Computed values

compound, space group, case, measured, theory, result
Li4Ca3V2N6, No. 12, -, -, r²SCAN+rVV10, volume per atom 11.7 Å^3/atom
LiOH·2H2O, No. 1, pH: 7, -, "a Pourbaix diagram (r²SCAN+rVV10, with tabulated energies of ions and oxides)", Gibbs free energy relative to the stable Pourbaix phases at 1.23 V and pH 7 0.10 eV atom⁻¹; atomic fraction lost to dissolution or gas evolution at pH 7 and 1.23 V (excluding O and H) 100 %; volume ratio of oxygen-containing solid products to the parent phase at pH 7 and 1.23 V 0.0
Ba2MgF6, I4/mmm, -, -, r²SCAN0, calculated band gap 10.22 eV
CoMnS2, No. 160, -, -, r²SCAN+rVV10, net magnetization 0.00 μB/atom
HSi2O3Cl, No. 146, -, -, r²SCAN+rVV10, exfoliation energy 9.0 meV/Å^2
Y6Ni8Zn15, No. 225, -, -, r2SCAN, volume per atom 15.8 Å^3/atom
FeInO2(OH)2, Cc, -, -, r2SCAN, volume per atom 9.2 Å^3/atom
Sc6WGe, No. 38, -, -, r2SCAN, mass per unit volume 4.94 g/cc; ΔE vs. competing phases 141 meV/atom; cohesive energy of the solid 4.67 eV atom⁻¹; D(EF) 0.81 per eV per atom
Mn3In2TeO12, No. 5, -, -, r2SCAN, formation energy -1.79 eV atom⁻¹
KLiGeF6, No. 186, -, -, HSEsol, calculated band gap 8.88 eV
Sb2S3 (antimony(III) sulfide), No. 220, -, Sb2S3 (Pnma): band gap 1.78 eV (direct), HSE06, calculated band gap 2.65 eV
MgIrSi, No. 62, -, -, r2SCAN, mass per unit volume 8.81 g/cc; cohesive energy of the solid 5.26 eV atom⁻¹; D(EF) 0.348 per eV per atom